First-principles data

LiI (space group Fm-3m) by r2SCAN+D4 (remark: without LO-TO splitting) => top optical phonon 134 cm⁻¹ [experimental value: LiI (Fm-3m): highest zone-centre phonon = 144 cm⁻¹ (film, far-infrared transmission)]
rhombohedral ZnZrO3 (space group R-3c) by HSE06 => calculated band gap 5.4 eV
monoclinic ZnAlSiN3 (space group Cm) by r²SCAN => net moment 0.0 μB per atom
rhombohedral KYHf3CN4 (space group R3m) by r²SCAN => shear modulus 99 GPa, Young's modulus 245 GPa
tetragonal LiCr(TeO3)2 (space group I-42d) by r2SCAN+U => largest atomic moment 2.43 μB, magnetisation 0.24 T, lead of parallel spins over the best other order 1 meV per magnetic atom
orthorhombic InAlO3 (space group Pnma) by r2SCAN, harmonic => lowest optical phonon at Γ (negative if imaginary) by r2SCAN 101 cm⁻¹, highest phonon at Γ without the LO shift by r2SCAN 705 cm⁻¹, lowest phonon among the waves that double the cell (negative if imaginary) by r2SCAN 89 cm⁻¹, most imaginary phonon (negative, or 0 if there is none) by r2SCAN 0 cm⁻¹, top of the phonon spectrum by r2SCAN 759 cm⁻¹, mean phonon frequency by r2SCAN 402 cm⁻¹
cubic HfZr2N4 (space group Fd-3m) by r2SCAN, Reuss's bound at 300 K => Reuss bulk modulus at 300 K by r2SCAN 214.9 GPa
cubic ordered Hf0.5Zr0.5Os (space group Fm-3m) by phonons alone in PBEsol, at 300 K, with spin-orbit coupling => phonon-limited resistivity at 300 K, with spin-orbit coupling 4.77 μΩ cm, mean free path of electrons at 300 K, with spin-orbit coupling 53.5 nm
orthorhombic KInSb4 (space group Fdd2) by r2SCAN+rVV10 => density 5.25 g/cm³, energy above competing phases 72 meV/atom, cohesive energy 2.68 eV/atom
CsErO2 (space group I-42d) by PBE0 => energy of formation -2.7 eV per atom
MgCdTe2 (space group P-4m2), bands: hse06, direction: fastest, kelvin: 300, field: 100, length: 50 by ensemble Monte Carlo (on r2SCAN's valleys corrected by HSE06) => mean velocity of electrons over their first 50 nm at 100 kV/cm 3.00 10⁷ cm/s, electron mobility along the field by Monte Carlo 610 cm²/(V s)
monoclinic ordered KGa0.5Al0.5Sn2 (space group P21), temperature: 300, mass of: K, mass: 23.0 by Boltzmann equation in r2SCAN, with K's mass set to 23 => share of the lattice thermal conductivity that is tunnelling between modes at 300 K by the Boltzmann equation in r2SCAN, with one element's mass changed 8.23 %, share of the heat-carrying phonons' scattering that is by four-phonon collisions at 300 K by the Boltzmann equation in r2SCAN, with one element's mass changed 6.9 %, free path beyond which half of the heat is carried at 300 K by the Boltzmann equation in r2SCAN, with one element's mass changed 62.1 nm, lattice thermal conductivity along a at 300 K by the Boltzmann equation in r2SCAN, with one element's mass changed 1.33 W/(m K), lattice thermal conductivity along b at 300 K by the Boltzmann equation in r2SCAN, with one element's mass changed 1.58 W/(m K), lattice thermal conductivity along c at 300 K by the Boltzmann equation in r2SCAN, with one element's mass changed 1.46 W/(m K)
tetragonal BaLa2MnN5 (space group I4/mcm) by r²SCAN => shear modulus 63 GPa, Young's modulus 161 GPa
orthorhombic IrPtP4(101) slab (space group Pbca) by r²SCAN (remark: may be polar) => surface energy 1.9 J/m²
hexagonal TaS (space group P-6m2) by r2SCAN, from the Fermi surface => mean plasma frequency 6.91 eV
monoclinic SiS2 (space group P21/c) by ensemble Monte Carlo (on r2SCAN's valleys corrected by HSE06) => fall of the electrons' velocity between the field of its maximum and twice that field 12 %, maximum drift velocity of electrons 1.00 10⁷ cm/s, field at which electrons reach 90% of their maximum velocity 110 kV/cm, electron mobility along the field by Monte Carlo 170 cm²/(V s), mean energy of electrons at 20 kV/cm 0.044 eV, mean velocity of electrons over their first 50 nm at 20 kV/cm 0.26 10⁷ cm/s
Ta3W2B (space group Cmcm), (111) surface by r²SCAN => surface energy 3.1 J/m²
monoclinic Cs4In4O7 (space group C2) by DD-r2SCANH with spin-orbit coupling => excess of the least direct gap over the band gap by DD-r2SCANH 0.00 eV
orthorhombic Ag2SiTe2Se(110) slab (space group Cmc21) by r²SCAN => surface energy 0.2 J/m²
tetragonal Hf2Nb9Tc (space group P4/mmm) by linear response in PBEsol => electron-phonon coupling λ 1.24
tetragonal Na2Cu4TiWTe8 (space group I-4m2) by r²SCAN => density 4.88 g/cm³, energy above competing phases 36 meV/atom, cohesive energy 3.45 eV/atom
hexagonal VCoB (space group P-62m) by PBEsol => volume 9 Å³ per atom
tetragonal NaBa4Sc2B8O18Cl3 (space group P42nm) by r²SCAN => density 3.62 g/cm³, energy above competing phases 37 meV/atom, cohesive energy 6.33 eV/atom
monoclinic Gd2CuMnO6 (space group P21/m) by r2SCAN+U (remark: without LO-TO splitting) => top optical phonon 668 cm⁻¹